Simulation summary

crystal; symmetry; system; expt.; functional; result
rhombohedral AgMg (10-10) surface; No. 166; 6.0-Å-thick slab; -; PET-MAD-S 1.6 (machine-learned potential); surface energy 0.91 J/m²
alpha-silicon nitride; No. 159; Sb_Si (site 2 of 2), 1/12 substitution; undoped Si3N4 (P31c): optical gap = 5.6 eV (powder, diffuse reflectance edge); HSE06@PBE; "calculated largest eigenvalue gap in the neighborhood of the Fermi level 1.962 eV; calculated occupied-unoccupied gap 1.107 eV; net spin magnetisation per cell 0.998 μ_B; highest spin magnetic moment among all atomic sites 0.196 μ_B"
rhombohedral ReW4; No. 166; -; -; PBEsol; N(E) within ~0.2 eV of EF 0.657 states/eV per atom
rhombohedral AlIn4P3Sb2 (010) surface; No. 160; 8.6-Å-thick slab; -; PBEsol; "mean nearest-neighbor separation 2.533 Å; distance between the top and bottom atomic planes of the slab 7.761 Å; minimum nearest-neighbour distance 2.322 Å"